Task: estimate the r2SCAN, from the optical spectrum result for Ti$_{2}$NbGe$_{2}$ (space group P4/mbm).
Answer: free-carrier plasma energy 3.38 eV

Task: estimate the r²SCAN result for the (001) surface of NbWNi6 (space group Pmm2) (no spin).
Answer: E$_{surf}$ 2.45 J/m²

Q: What does r²SCAN give for a (2 1 1) slab of Nb$_{6}$AlSn (space group Pm-3)?
A: The work function Φ is 3.91 eV.

Q: What does r²SCAN give for CuPdO$_{2}$ (space group Pmna)?
A: The mass density is 7.25 g cm⁻³, the energy above the convex hull of competing phases is -33 meV atom⁻¹ and the cohesive energy (E$_{coh}$) is 4.13 eV per atom.

Task: estimate the r²SCAN result for wurtzite-derived Mg2SbN3 (space group Cmc21).
Answer: modulus of elasticity in shear 65 GPa and E 165 GPa

Task: estimate the r²SCAN result for VSiO3 (space group C2/c).
Answer: volume 10.4 Å^3/atom

Task: estimate the r²SCAN result for LiV2F7 (space group C2/c).
Answer: phonon MFP at 50% of cumulative κ$_{L}$ at room temperature from the Boltzmann transport equation with r2SCAN 11.9 nm and r2SCAN BTE 4ph share of heat-carrying phonon scattering at room temperature 9.7 %

Task: estimate the linear response in r2SCAN result for ScHfGe$_{4}$ (space group Amm2).
Answer: electron-phonon mass enhancement parameter λ 0.32

Task: estimate the r²SCAN result for a (2 2 1) slab of LaPd$_{3}$S$_{4}$ (space group Pm-3n).
Answer: E$_{surf}$ 0.89 J/m²

Q: What does r2SCAN+U give for LiCrMo$_{2}$O$_{8}$ (space group P-1)?
A: The E$_{f}$ is -2.11 eV per atom.

Task: estimate the strained cells' levels (r2SCAN, without spin-orbit coupling) result for MgBeSi$_{2}$P$_{4}$ (space group I-4).
Answer: hole deformation potential Ξ$_{h}$ 2.1 eV

Task: estimate the Boltzmann equation in r2SCAN result for ordered ZnTe$_{0.5}$S$_{0.5}$ (space group I-42d) (temperature: 300).
Answer: direction-averaged lattice contribution to the thermal conductivity at room temperature from Boltzmann transport theory at the r2SCAN level 14.31 W/m-K, κ$_{lat}$ along the lowest-conductivity axis (T = 300 K, r²SCAN) 14.2 W/m-K, ratio of largest to smallest principal lattice thermal conductivity at room temperature from the phonon Boltzmann equation at the r²SCAN level 1.02, r2SCAN BTE mode-averaged phonon linewidth normalized by frequency at room temperature 1.53 % and relative coherence contribution to the lattice thermal conductivity at room temperature (BTE, r2SCAN) 0.95 %

Q: What does r2SCAN+rVV10, quasi-harmonic to first order give for alpha-germanium telluride?
A: The mean linear CTE (300–1000 K, r2SCAN) is 14.0 ppm/K, the (∂P/∂T)_V at room temperature (r2SCAN) is 1.40 MPa/K, the average Grüneisen parameter at room temperature from dispersion-corrected r2SCAN is 0.939 and the mean linear thermal expansion coefficient at room temperature from r2SCAN is 13.9 ppm/K.
Experimentally, it has a linear thermal expansion coefficient of 23 10⁻⁶/K (298 K).

Task: estimate the r2SCAN+rVV10 result for InGeTe$_{3}$ (space group R-3) (temperature: 300, grain: 20).
Answer: c-axis lattice thermal conductivity at room temperature from the Boltzmann transport equation with r2SCAN 0.72 W/m-K
In experiments on InGeTe3 (R-3), the thermal conductivity is 0.75 W/(m K) (polycrystal, 95% dense, 295 K, laser flash).

Task: estimate the r²SCAN result for Zr$_{6}$MnBi$_{2}$ (space group P-62m).
Answer: volume 22.7 Å^3/atom

Q: What does r²SCAN give for Tb$_{7}$NiI$_{12}$ (space group R-3)?
A: The mass density is 6.01 g cm⁻³ and the energy above the convex hull of competing phases is 2 meV atom⁻¹.